DFT results

LDA predicts that orthorhombic ordered LaBr₂I₀.₅Cl₀.₅ (Amm2) has a calculated lowest direct bandgap of 2.292 eV.
PBEsol gives rhombohedral Y₂Se₃ (R3̄c) a calculated lowest direct bandgap of 2.081 eV.
DD-r2SCANH predicts that orthorhombic Ga₂STe₂ (Imm2) has a calculated lowest direct bandgap of 2.534 eV.
Experimentally, SrHfO3 (Pnma) has a band gap of 6.1 eV (film, spectroscopic ellipsometry). optB86b-vdW predicts that orthorhombic SrHfO₃ (Cmcm) ((001) in-plane biaxial strain of +3%, no out-of-plane cell relaxation) has a calculated lowest direct bandgap of 3.225 eV.
Measurements on CuI (F-43m) find a band gap of 3.0 eV. TASK gives CuI (C2/m) a calculated lowest direct bandgap of 2.620 eV.
GW (G0W0 from HSE06) predicts that BaGe2Br6 (C2/m) (on the lattice of PbGe2Br6) has a calculated lowest direct bandgap of 4.038 eV.
As measured, unstrained SnSe2 (CdI2 type (C6), P-3m1) has a smallest direct gap of 1.62 eV (direct transition, optical absorption). r2SCAN+rVV10 gives CdI2-type SnSe₂ (+4.5% [112̄0] uniaxial strain) a calculated lowest direct bandgap of 1.050 eV.
HSEsol+SOC predicts that tetragonal LiYSe₂ (I4₁/amd) (lattice parameters set to LiYS₂ values) has a calculated lowest direct bandgap of 1.733 eV.
Experiment gives Zn0.75Mg0.25S (alloy, P63mc) a band gap of 3.95 eV (film, 300 K, optical transmission). HSE06 gives MgZn3S4 (C2/m) a calculated lowest direct bandgap of 1.622 eV.
r2SCAN50 gives orthorhombic ordered Ga₀.₇₅Al₀.₂₅P₀.₅As₀.₅ (Cmm2) a calculated lowest direct bandgap of 3.916 eV.
HSE06 gives tetragonal BaMg₂Sb₂ (I4/mmm) (lattice parameters set to BaMg₂Bi₂ values) a calculated lowest direct bandgap of 1.367 eV.
TASK predicts that trigonal TiPt₂O₆ (P3̄1m) (lattice parameters set to HfPt₂O₆ values) has a calculated lowest direct bandgap of 1.210 eV.
rSCAN gives trigonal In₂AlP₂Sb (P3m1) (lattice parameters set to In₂AlP₂As values) a calculated lowest direct bandgap of 0.950 eV.
TASK gives tetragonal Sr₃Y₂Ag₂O₅Se₂ (I4/mmm) a calculated lowest direct bandgap of 2.341 eV.
Experiment gives MgSiN2 (Pna21) a smallest direct gap of 6.35 eV (film, optical transmittance). LDA gives chalcopyrite MgSiN₂ a calculated lowest direct bandgap of 3.579 eV.
HSE12 gives K2AgI2Br (Immm) (on the lattice of K2NaI2Br) a calculated lowest direct bandgap of 3.735 eV.